Calculated properties

Ag1 Se2 Y1 (space group I4₁/amd)
functional: HSEsol
mean atomic volume: 23.6 Å3/atom

As3 Fe5 Mn1 (space group Amm2)
functional: DFT (PBE)
mean atomic volume: 12.7 Å3/atom

Au1 H4 K2 (space group I4/mmm)
functional: DFT (r2SCAN)
mean atomic volume: 19.3 Å3/atom

Bi2 Hg1 Na4 O8 (space group P1̄)
functional: DFT (r2SCAN)
mean atomic volume: 14.5 Å3/atom

Sr3TiVO7 (space group I4mm)
functional: r2SCAN+U
mean atomic volume: 12.8 Å3/atom

As4 Pt3 Zr3 (space group I4̄3d)
functional: r2SCAN+rVV10
mean atomic volume: 18.4 Å3/atom

O1 Zr3 (space group P3̄1m)
functional: DFT (r2SCAN)
mean atomic volume: 18.1 Å3/atom
expt.: O1 Zr3 (R-3c): volume 17.83 Å³/atom (diffraction)

Ca6 Hg2 Mg1 (space group P6̄2m)
functional: DFT (r2SCAN)
mean atomic volume: 33.3 Å3/atom

In1 Pt1 Y1 (space group P6̄2m)
functional: DFT (r2SCAN)
mean atomic volume: 21.7 Å3/atom

Hf2Ag (space group I4/mmm)
functional: DFT (r2SCAN)
mean atomic volume: 20.4 Å3/atom

I3 Na1 Pb1 (space group R3c)
functional: r2SCAN+rVV10
mean atomic volume: 40.1 Å3/atom

B1 F4 Rb1 (space group P4̄3m)
functional: DFT (PBE)
mean atomic volume: 18.8 Å3/atom
expt.: B1 F4 Rb1 (Pnma): volume 15.61 Å³/atom (diffraction)

Fe1 Ir1 Mn1 Pt1 (space group P4mm)
functional: DFT (PBE)
mean atomic volume: 13.9 Å3/atom

Ca1 Ge1 O3 (space group R3̄)
functional: hybrid DFT (HSE06)
mean atomic volume: 11.6 Å3/atom
expt.: Ca1 Ge1 O3 (Pnma): volume 10.32 Å³/atom (diffraction)

Ga1 Ni1 Ta1 (space group Cmcm)
functional: r2SCAN+rVV10
mean atomic volume: 13.7 Å3/atom

F8 Mn1 V1 (space group C2/m)
functional: r2SCAN+U
mean atomic volume: 12.8 Å3/atom

zircon-type TmCrO₄
functional: DFT (PBE)
mean atomic volume: 13.0 Å3/atom
expt.: volume 12.74 Å³/atom (diffraction)

Ba1 N1 O2 V1 (space group P4mm)
functional: r2SCAN+rVV10
mean atomic volume: 13.2 Å3/atom

Eu1 N5 Ta3 (space group Cmcm)
functional: DFT (r2SCAN)
mean atomic volume: 11.9 Å3/atom

Cs2ZnCl2F2 (space group Pnma)
functional: r2SCAN+rVV10
mean atomic volume: 27.0 Å3/atom

F4 O2 Ra3 (space group P2₁/c)
functional: r2SCAN+rVV10
mean atomic volume: 20.3 Å3/atom

Bi2 Br1 O4 Sc1 (space group P4/mmm)
functional: vdW-DF-cx
mean atomic volume: 16.1 Å3/atom

Ru2 Sc3 Si3 (space group P6₃/mcm)
functional: DFT (r2SCAN)
mean atomic volume: 16.0 Å3/atom

K2CuRhCl6 (space group Fm-3m)
functional: r2SCAN+rVV10
mean atomic volume: 22.2 Å3/atom

Hf1 Ir6 Ta1 (space group P4/mmm)
functional: DFT (r2SCAN)
mean atomic volume: 15.1 Å3/atom

Bi1 Tl1 Y2 Zn1 (space group R3m)
functional: DFT (r2SCAN)
mean atomic volume: 26.9 Å3/atom

CaAl2Te4 (space group I422)
functional: r2SCAN+rVV10
mean atomic volume: 31.3 Å3/atom

Cu2 S1 (space group Fm3̄m)
functional: r2SCAN+rVV10
mean atomic volume: 13.9 Å3/atom
expt.: Cu2 S1 (P43212): volume 15.02 Å³/atom (diffraction)

H6 O10 S2 Sr1 (space group C2)
functional: r2SCAN+rVV10
mean atomic volume: 10.7 Å3/atom

Li6 Rb1 Se3 (space group R3̄m)
functional: DFT (r2SCAN)
mean atomic volume: 23.7 Å3/atom

Ir3 Si5 Th2 (space group Ibam)
functional: DFT (r2SCAN)
mean atomic volume: 17.3 Å3/atom

Br2 Cl2 K1 Mn1 (space group R3)
functional: DFT (PBE)
mean atomic volume: 35.4 Å3/atom